Task: estimate the r2SCAN result for KLiPt4Al8 (R-3m).
Answer: Wulff-shape surface energy Σγ_hkl A_hkl/ΣA_hkl 0.79 J/m^2, dominant facet family's share of the equilibrium crystal shape (ECS) area 52 %, equilibrium crystal shape (ECS) flatness 2.42, elongation of the equilibrium morphology 1, sphericity of the equilibrium crystal shape 0.81 and formation energy E_f of 5 nm NPs -0.707 eV per atom

Task: estimate the PBEsol result for MgNb2O6 (C2/m).
Answer: ΔH_f -2.73 eV per atom
In the lab, MgNb2O6 (Pbcn) shows a formation enthalpy of -2576 kJ/mol (powder, DSC heat of reaction of MgO with Nb2O5).